Simulation summary

Crystal & Symmetry & Method & Result & lab value \\
\hline
Y3Pd2Si4 & C2/m & r²SCAN & unscreened plasma frequency 3.34 eV; √⟨v_F²⟩ 4.76 ×10⁵ m/s; ρ·λ 22.5 ×10⁻¹⁶ Ω m²; minimum plasma energy ħω_p 2.35 eV; largest principal value of ω$_{p}$ 3.96 eV; ρλ product along the best axis 16.9 ×10⁻¹⁶ Ω m² & - \\
A15 Mo & - & r²SCAN & unscreened plasma frequency 4.70 eV; √⟨v_F²⟩ 5.31 ×10⁵ m/s; ρ·λ 12.6 ×10⁻¹⁶ Ω m² & Mo (Im-3m): plasma energy = 5.78 eV (from infrared Drude fit, optical), product of resistivity and mean free path = 6.2 10⁻¹⁶ Ω m² (film, 295 K, by Fuchs' model, Fuchs-Sondheimer fit of resistivity against thickness) \\
Ir$_{3}$NiLa$_{2}$ & R-3m & r²SCAN & unscreened plasma frequency 3.36 eV; √⟨v_F²⟩ 3.78 ×10⁵ m/s; ρ·λ 17.3 ×10⁻¹⁶ Ω m²; minimum plasma energy ħω_p 3.33 eV; largest principal value of ω$_{p}$ 3.37 eV; ρλ product along the best axis 16.8 ×10⁻¹⁶ Ω m² & - \\
Au3Ga2Bi2 & C2/m & r²SCAN & unscreened plasma frequency 4.69 eV; √⟨v_F²⟩ 9.16 ×10⁵ m/s; ρ·λ 21.6 ×10⁻¹⁶ Ω m²; minimum plasma energy ħω_p 3.90 eV; largest principal value of ω$_{p}$ 5.67 eV; ρλ product along the best axis 15.5 ×10⁻¹⁶ Ω m² & - \\
Hf3Zr4Co2 & C2/m & r²SCAN & unscreened plasma frequency 2.49 eV; √⟨v_F²⟩ 2.28 ×10⁵ m/s; ρ·λ 19.3 ×10⁻¹⁶ Ω m²; minimum plasma energy ħω_p 1.84 eV; largest principal value of ω$_{p}$ 3.23 eV; ρλ product along the best axis 12.0 ×10⁻¹⁶ Ω m² & - \\
Y$_{3}$Ca$_{5}$Se$_{8}$ & R-3m & r²SCAN+rVV10 & unscreened plasma frequency 3.86 eV; √⟨v_F²⟩ 6.59 ×10⁵ m/s; ρ·λ 23.0 ×10⁻¹⁶ Ω m²; minimum plasma energy ħω_p 3.43 eV; largest principal value of ω$_{p}$ 4.06 eV; ρλ product along the best axis 21.6 ×10⁻¹⁶ Ω m² & - \\
BaLa2ScO5 & Immm & r²SCAN & unscreened plasma frequency 1.29 eV; √⟨v_F²⟩ 2.48 ×10⁵ m/s; ρ·λ 79.3 ×10⁻¹⁶ Ω m²; minimum plasma energy ħω_p 1.04 eV; largest principal value of ω$_{p}$ 1.68 eV; ρλ product along the best axis 53.7 ×10⁻¹⁶ Ω m² & - \\
InAu$_{6}$Y & Pmm2 & r²SCAN & unscreened plasma frequency 5.20 eV; √⟨v_F²⟩ 7.82 ×10⁵ m/s; ρ·λ 15.3 ×10⁻¹⁶ Ω m²; minimum plasma energy ħω_p 4.98 eV; largest principal value of ω$_{p}$ 5.56 eV; ρλ product along the best axis 13.9 ×10⁻¹⁶ Ω m² & - \\